Calculated properties

- WC-type ZrTe: DFT-r2SCAN cell length a 3.806 angstrom, c 3.868 angstrom, ρ 7.488 g/cm3, mean distance to the closest neighbouring atom 2.927 angstrom, minimum first-shell distance around Te 2.927 angstrom, maximum first-shell bond length around tellurium 2.927 angstrom; vs lab value: a = 3.76, c = 3.86 Å (powder)
- anti-ThCr2Si2-type La2BiO2, -1.6% biaxial strain in the (001) plane: DFT-r2SCAN cell length a 4.013 angstrom, c 14.42 angstrom, ρ 7.419 g/cm3, mean distance to the closest neighbouring atom 2.627 angstrom, minimum first-shell distance around La 2.361 angstrom, maximum first-shell bond length around lanthanum 2.361 angstrom; vs lab value: unstrained La2BiO2 (I4/mmm): a = 4.084 Å (powder)
- Cu2GeS2Te in Imm2, +2% uniaxial strain along [010]: DFT-r2SCAN cell length a 3.938 angstrom, b 11.70 angstrom, c 5.487 angstrom, ρ 5.145 g/cm3, mean distance to the closest neighbouring atom 2.333 angstrom, minimum first-shell distance around Te 2.622 angstrom
- YO2 in C2/m: DFT-r2SCAN cell length a 6.697 angstrom, b 3.752 angstrom, c 6.188 angstrom, ρ 5.202 g/cm3, mean distance to the closest neighbouring atom 1.988 angstrom, average distance d_avg from Y to the 7 nearest atoms 2.330 angstrom